First-principles data

According to r²SCAN, a substitutional bismuth impurity at the silicon site in high-pressure clinoenstatite (magnesium metasilicate) [C2/c] (1-in-8 replacement) has a substitution energy of 8.0 eV.
According to r²SCAN, a (101) slab of L10 AuCu [P4/mmm] (d_slab = 19.9 Å) has a density of states within about 0.2 eV of the Fermi level of 0.280 states/eV per atom.
According to HISS, a (100) slab of LaNiCuSi₂ [I4̄m2] (d_slab = 6.1 Å) (remark: doubtful: it includes the strain energy of another functional's geometry) has a surface energy of 1.6 J/m2.
According to HSE, a (001) slab of ScSeS [C2/m] (d_slab = 10.1 Å) has an electron affinity of 3.8 eV.
Experiment gives ScZn (Pm-3m) a formation enthalpy of -83 kJ/mol, or -0.4301 eV/atom (298 K, high-temperature direct synthesis calorimetry). According to OFR2, B2 ScZn [Pm3̄m] (remark: doubtful: it includes the strain energy of another functional's geometry) has a formation energy of -0.4 eV/atom.
At the GGA-PBEsol level, a neutral lanthanum monovacancy in Mg₂LaZn₄ [I4/mmm] (28-atom simulation cell, with respect to the elemental phases) shows a formation energy of 2.0 eV.
According to GGA-PBEsol, a substitutional mercury impurity at the aluminum site in L21 TaCo₂Al (1-in-8 replacement) has a substitution energy of 1.9 eV.
According to r²SCAN, a substitutional rhenium impurity at the gallium site in IGZO [R3m] (1-in-4 replacement) has a net spin moment of the cell of 3.969 μB.